Crystal & Space group & experimental value & Method & Remark & Result \\
\hline
β-K2SO4 & - & - & r2SCAN+rVV10 & the highest of several in any direction & LO phonon frequency at Γ 1190 cm⁻¹ \\
hexagonal K2ReH9 & P-62m & volume = 12.30 Å³/atom (diffraction) & DFT-r2SCAN & - & volume per atom 12.1 Å³ per atom \\
alpha-Mg3Bi2 & P-3m1 & formation enthalpy = -126.8 kJ/mol & vdW-DF3-opt2 & - & E_f -0.25 eV per atom \\
orthorhombic PbFeO(BO3) & Pnma & - & HSE06+D3 & - & calculated direct gap E_g^dir 3.54 eV \\
Eu3S4 & I-43d & volume = 22.14 Å³/atom (diffraction) & DFT-r2SCAN & - & volume per atom 22.6 Å³ per atom \\
monoclinic KB3O5 & P21/c & - & vdW-DF3-opt2 & - & volume per atom 11.9 Å³ per atom \\
monoclinic CuCd(SeO3)2 & P21/c & - & r2SCAN0 & in its own antiferromagnetic order & magnetic moment 0.00 Bohr magnetons per atom \\
LiYbW2O8 & P2/c & - & HSE06+D3 & - & calculated band-gap energy 4.71 eV \\